Formula	Symmetry	Case	Functional	Volume [Å³/atom]	measured
ZnO	P42/mnm	+2.4% uniaxial strain along [001]	rigid-ion Morse (force field)	12.1	unstrained ZnO (P63mc): volume 11.90 Å³/atom (293 K, diffraction)
tetragonal Bi1 O2 Y2	I4/mmm	+2.4% biaxial strain in the (100) plane	rMS-RPBEl	21.1	-